formula & space group & case & lab value & theory & result \\
\hline
bcc elemental iron & Im$\bar{3}$m, no. 229 & - & Debye temperature 470 K (compiled low-temperature limit) & DFT (PBEsol) & Debye temperature Θ$_{D}$ from the average sound velocity 521.4 K \\
cotunnite-type strontium dihydride & Pnma, no. 62 & - & - & DFT (r2SCAN) & Debye temperature Θ$_{D}$ from the average sound velocity 378.9 K \\
Ni3Ga & Pm-3m & on the lattice of Ni3Si & - & DFT (PBE) & Debye temperature Θ$_{D}$ from the average sound velocity 476.5 K \\
rock-salt ZrN & Fm-3m & - & Debye temperature 515 K (B1, calorimetric, computed per mole of metal atoms only, low-temperature specific heat), C11 471 GPa (rock salt), C12 88 GPa (rock salt), C44 138 GPa (295 K, neutron scattering) & DFT (PBEsol) & Debye temperature Θ$_{D}$ from the average sound velocity 683.4 K; stiffness matrix element C11 484.6 GPa; stiffness matrix element C12 223.1 GPa; stiffness matrix element C13 104.8 GPa; stiffness matrix element C33 597.0 GPa; stiffness matrix element C44 122.7 GPa \\
trigonal Mg$_{2}$Zn$_{2}$S$_{3}$Se & P3m1, no. 156 & - & - & DFT (r2SCAN) & Debye temperature Θ$_{D}$ from the average sound velocity 329.3 K \\
rhombohedral AlBP$_{2}$ & R3m, no. 160 & - & - & DFT (LDA) & Debye temperature Θ$_{D}$ from the average sound velocity 705.8 K \\
Ti & Fm-3m & - & Ti (phase not stated): Debye temperature 420 K (low temperature limit) & LAK & Debye temperature Θ$_{D}$ from the average sound velocity 402.8 K \\
tetragonal Mg$_{5}$S$_{2}$SeTe$_{2}$ & I$\bar{4}$m2, no. 119 & - & - & DFT (PBE) & Debye temperature Θ$_{D}$ from the average sound velocity 244.8 K \\
orthorhombic LiPTeO$_{6}$ & Imma, no. 74 & - & - & DFT (PBEsol) & Debye temperature Θ$_{D}$ from the average sound velocity 748.0 K \\
rhombohedral Sc$_{2}$InGaS$_{6}$ & R3, no. 146 & - & - & DFT (PBEsol) & Debye temperature Θ$_{D}$ from the average sound velocity 332.6 K \\
TaMoC2 & P4/mmm & - & - & DFT (r2SCAN) & Debye temperature Θ$_{D}$ from the average sound velocity 633.2 K \\
tetragonal AlNbRu$_{2}$ & P4/mmm, no. 123 & - & - & DFT (PBE) & Debye temperature Θ$_{D}$ from the average sound velocity 468.1 K \\
InAl5P6 & Cm & - & - & PET-OMAD-S (machine-learned potential) & Debye temperature Θ$_{D}$ from the average sound velocity 442.4 K \\
rhombohedral SnGeSi$_{6}$ & R3m, no. 160 & - & - & DFT (LDA) & Debye temperature Θ$_{D}$ from the average sound velocity 465.9 K \\
orthorhombic In$_{3}$P$_{2}$As & Imm2, no. 44 & - & - & PET-MAD-S 1.6 (machine-learned potential) & Debye temperature Θ$_{D}$ from the average sound velocity 262.5 K \\
tetragonal chromium disilicide & I4/mmm, no. 139 & - & CrSi2 (P6222): Debye temperature 793 K (single crystal, from elastic constants, from the single-crystal elastic constants of Nakamura) & r²SCAN+rVV10 & Debye temperature Θ$_{D}$ from the average sound velocity 884.4 K \\
orthorhombic InB$_{2}$N$_{3}$ & Cmc2$_{1}$, no. 36 & - & - & DFT (PBEsol) & Debye temperature Θ$_{D}$ from the average sound velocity 827.0 K \\
orthorhombic aluminum orthovanadate & Cmmm, no. 65 & - & - & DFT (PBE) & Debye temperature Θ$_{D}$ from the average sound velocity 823.2 K \\
In5AlSb6 & Cm & - & - & PET-OMat-S (machine-learned potential) & Debye temperature Θ$_{D}$ from the average sound velocity 187.1 K \\
orthorhombic In$_{3}$AsSb$_{2}$ & Imm2, no. 44 & - & - & DFT (r2SCAN) & Debye temperature Θ$_{D}$ from the average sound velocity 215.2 K \\
hexagonal ScBi$_{2}$AlO$_{6}$ & P$\bar{6}$m2, no. 187 & - & - & DFT (r2SCAN) & Debye temperature Θ$_{D}$ from the average sound velocity 366.7 K \\
RuAl2 & Fddd & - & Debye temperature 520 K (orthorhombic TiSi2 type, ceramic, from elastic constants, ultrasonic pulse echo) & DFT (r2SCAN) & Debye temperature Θ$_{D}$ from the average sound velocity 591.8 K \\
monoclinic PbSi$_{2}$N$_{4}$ & P2$_{1}$/m, no. 11 & - & - & DFT (PBEsol) & Debye temperature Θ$_{D}$ from the average sound velocity 407.4 K \\
L12 Ni$_{3}$Au & - & - & - & DFT (PBEsol) & Debye temperature Θ$_{D}$ from the average sound velocity 362.8 K \\